Simulation summary

LaCuAl2Ga (I4mm), +3% biaxial strain in the (001) plane / DFT (r2SCAN) / DOS within ~0.2 eV of EF 0.294 states/eV per atom / energy relative to the unstrained structure 13.89 meV atom⁻¹ / mean in-plane stress σ∥ (positive = tensile) 3.814 GPa
Nb4AuGaC2 (P-6m2) / DFT (PBEsol) (remark: without LO-TO splitting) / highest phonon wavenumber at q = 0 (without LO–TO splitting) 657 1/cm
Mg₂Cu₃As (R-3m) / HISS / mean atomic volume 15.2 Å^3/atom
vacancy-ordered double perovskite Rb2SnCl6 (Fm-3m) / PET-MAD-S 1.6 (machine-learned potential) / mean atomic volume 29.1 Å^3/atom; vs experiment: volume 28.94 Å³/atom (diffraction)
ordered PbSe₀.₅Te₀.₅ (P4/nmm), (001) in-plane biaxial strain of +0.8% / HISS / calculated direct gap Eg,dir 0.942 eV / energy relative to the unstrained structure 1.580 meV atom⁻¹ / mean in-plane stress σ∥ (positive = tensile) 0.987 GPa; vs experiment: unstrained PbSe0.5Te0.5 (alloy, Fm-3m): band gap 0.3 eV (300 K, optical gap)
Ti2TaAl3 (P2/m) / hybrid DFT (HSE06) / DOS within ~0.4 eV of EF 0.493 states/eV per atom
ordered AlAs₀.₂Sb₀.₈ (Imm2) / DFT (r2SCAN) / average electron effective mass 0.38 m0
TiNbV₂N₄ (P3m1) / DFT (r2SCAN) / DOS within ~0.2 eV of EF 0.460 states/eV per atom
Ta2CN (Amm2) / SOGGA / mean atomic volume 11.5 Å^3/atom
CsMgAgS₂ (Cmme), biaxially strained by +3% in the (010) plane, cell otherwise fixed / DFT (r2SCAN) (remark: without LO-TO splitting) / highest phonon wavenumber at q = 0 (without LO–TO splitting) 370 1/cm
LiZr₃ (Pmmn) / MS-PBEl (remark: doubtful: it includes the strain energy of another functional's geometry) / formation energy 0.24 eV/atom
MnP-type PtGe (Pnma), +1.5% biaxial strain in the (100) plane / DFT (r2SCAN) / mean atomic volume 16.7 Å^3/atom; vs experiment: unstrained PtGe (Pnma): volume 16.14 Å³/atom (diffraction)